Computed values

CaLa2HfO6 [P21/c] by MACE-MPA-0 (machine-learned potential) -> volume 14.7 Å³/atom
SrTiO3 [#38], uniaxial [001] strain of -3% by PET-MAD-S 1.6 (machine-learned potential) -> volume 11.7 Å³/atom; vs observed: unstrained SrTiO3 (Pm-3m): volume 11.91 Å³/atom (diffraction)
Sc2GaN3 [#164] by DFT-PBEsol -> volume 10.6 Å³/atom
MnCo4Ni3 [#115], (100) biaxial strain, ε = +3% by PET-OMat-S (machine-learned potential) -> volume 11.3 Å³/atom
CsCl-type AuZn by DFT-PBE -> volume 16.2 Å³/atom; vs observed: volume 15.58 Å³/atom (diffraction)
Pt2AgCu5 [#65], (010) biaxial strain, ε = +1.5% by SevenNet-l3i5 (machine-learned potential) -> volume 13.8 Å³/atom
Ge2Si [I4/mmm] by DFT-PBE -> volume 18.7 Å³/atom
GeSiAs2Cl2 [#5] by DFT (LDA) -> volume 26.5 Å³/atom
NiPdIn2 [#12] by DFT-PBEsol -> volume 18.4 Å³/atom
TiV2NbO8 [#35] by PET-OMat-S (machine-learned potential) -> volume 11.1 Å³/atom
Ti3CN2 [#164], (0001) biaxial strain, ε = +1% by DFT-PBE -> volume 9.9 Å³/atom
Ga4SbAs2P [#111], (001) biaxial strain, ε = +2% by DFT-PBE -> volume 25.1 Å³/atom
TiSiO4 [#3], uniaxial [001] strain of +3% by r2SCAN+D3(BJ) -> volume 15.0 Å³/atom
H4NBr phase IV by DFT-PBEsol -> volume 10.3 Å³/atom; vs observed: volume 10.67 Å³/atom (diffraction)
Bi2TiAlO6 [#87] by MACE-MPA-0 (machine-learned potential) -> volume 11.6 Å³/atom
Mo [Im-3m], at 8 GPa by DFT-PBE -> volume 15.3 Å³/atom; vs observed: Mo (Im-3m) at ambient pressure: volume 15.57 Å³/atom (diffraction)
Fe6Co5Ni [#47], uniaxial [010] strain of -1.6% by EAM (force field) -> volume 11.4 Å³/atom
ZnO [P63mc] by DFT-PBEsol -> volume 11.9 Å³/atom
RuGe [Pm-3m] by DFT (LDA) -> volume 13.2 Å³/atom
Mn4Co4CN [P4/mmm] by MACE-MPA-0 (machine-learned potential) -> volume 10.5 Å³/atom
RhO2 [P42/mnm] by PET-MAD-S 1.6 (machine-learned potential) -> volume 10.4 Å³/atom
Pb4S2SeTe [#65], uniaxial [010] strain of -2% by PET-OMat-S (machine-learned potential) -> volume 29.6 Å³/atom
Sc3InGa2N6 [#156], (0001) biaxial strain, ε = -1.2% by PET-OMat-S+D3(BJ) (machine-learned potential) -> volume 10.7 Å³/atom
α-quartz-type GaAsO4 [P3121], -2.4% uniaxial strain along [11-20] by SevenNet-0 (machine-learned potential) -> volume 14.4 Å³/atom; vs observed: unstrained GaAsO4 (P3121): volume 13.63 Å³/atom (293 K, diffraction)